Simulation summary

## Al5InPAs5 (space group P3m1)
SevenNet-0 (machine-learned potential) results
remark: without LO-TO splitting
highest optical phonon frequency at Γ: 346 1/cm

## 21H-SiC, +1.5% biaxial strain in the (0001) plane
r2SCAN results
remark: without LO-TO splitting
highest optical phonon frequency at Γ: 959 1/cm
experiment: unstrained SiC (3C (zinc blende), F-43m): highest zone-centre phonon = 797.5 cm⁻¹ (292 K, FTIR reflectance)

## Ag3Sr (space group Pnma)
PBEsol results
remark: without LO-TO splitting
highest optical phonon frequency at Γ: 170 1/cm

## AgMg2F5 (space group Cmcm)
PBEsol results
remark: without LO-TO splitting
highest optical phonon frequency at Γ: 514 1/cm